Sm2Zn6Ge3 (P-62m): theory against experiment

### Volume
| source | value | notes |
|---|---|---|
| r²SCAN | 18.18 Å³/atom | calculated |
| PBE | 18.69 Å³/atom | calculated |
| measured | 18.48 Å³/atom | diffraction |